PET-MAD-S 1.6 (machine-learned potential) run on MoCuAl₄ [I4/mmm, No. 139] finished: ΔE_f = -0.14 eV atom⁻¹
GGA-PBEsol run on VSn [I4/mmm, No. 139] finished: N(E) within ~0.2 eV of E_F = 0.741 states/eV per atom, mean Fermi velocity ⟨v_F⟩ = 3.095 10⁵ m/s, direction-averaged Drude plasma frequency = 3.511 eV, unscreened plasma energy in the basal plane = 4.160 eV, unscreened plasma frequency along c = 1.538 eV, direction-averaged ρλ = 14.41 10⁻¹⁶ Ω m²
SevenNet-0 (machine-learned potential) run on ReNi2 [Cmcm] finished: frequency of the lowest Γ-point optical mode (negative values denote imaginary frequencies) = 86.51 cm⁻¹
r2SCAN meta-GGA run on RuGe₂ [C2/m, No. 12], pressure: 15 GPa finished: frequency of the lowest Γ-point optical mode (negative values denote imaginary frequencies) = 140.8 cm⁻¹
PET-OMAD-S (machine-learned potential) run on Na₃LuO₃ [Pm3̄m, No. 221] finished: G_H = 65.86 GPa, E_VRH = 156.9 GPa, elastic modulus C11 = 185.9 GPa, elastic modulus C12 = 34.07 GPa, elastic modulus C44 = 59.89 GPa, Poisson's ratio (Hill) = 0.191
optB86b-vdW run on CdThBr6 [C2/m] finished: average electron effective mass = 0.54 m₀
PET-OMat-S (machine-learned potential) run on KLi₂Ag₂NBr₂ [R3̄m, No. 166] finished: average volume per atom = 20.8 Å³/atom
GGA-PBEsol run on Sc2ZnCdSn2 [Amm2] (remark: doubtful: the cell and its end members may not have kept one structure) finished: alloy formation enthalpy from the P63/mmc parent compounds ScZnSn and ScCdSn = 17.65 meV per atom
HSE06+D3 run on InGa₃Te₃S [P3m1, No. 156], pressure: 1.5 GPa finished: theoretical band gap = 1.07 eV
rVV10 run on HfTeH₂ [R3̄m, No. 166] (remark: doubtful: the gap is so narrow that the bands may be crossed or inverted) finished: theoretical band gap = 0.11 eV
r2SCAN meta-GGA run on Sn₂S₅ [C2/m, No. 12] finished: frequency of the lowest Γ-point optical mode (negative values denote imaginary frequencies) = -279.9 cm⁻¹
r2SCAN meta-GGA run on GdVO₄ [P4/nbm, No. 125] (remark: without LO-TO splitting) finished: maximum zone-center phonon frequency (no LO-TO splitting) = 818 cm⁻¹ [experimental value: GdVO4 (I41/a): highest zone-centre phonon 830 cm⁻¹ (Raman)]
HSE06 hybrid DFT run on RbYIn₂F₆ [R3, No. 146] finished: theoretical minimum vertical band gap = 4.300 eV
r2SCAN+rVV10 run on GeSn2S2Se4 [P3m1], on the lattice of NbSn2S2Se4 finished: average nearest-neighbor distance ⟨d_NN⟩ = 2.608 angstrom, average distance from the Ge site to its 6 nearest neighbors = 2.579 angstrom
MS2 run on Cu2HgSiSe3S [Cm] (remark: doubtful: it includes the strain energy of another functional's geometry) finished: ΔE_f = -0.26 eV atom⁻¹
HISS run on YZnP [P6̄m2, No. 187], at the lattice parameters of YCuP finished: N(E) within ~0.2 eV of E_F = 0.102 states/eV per atom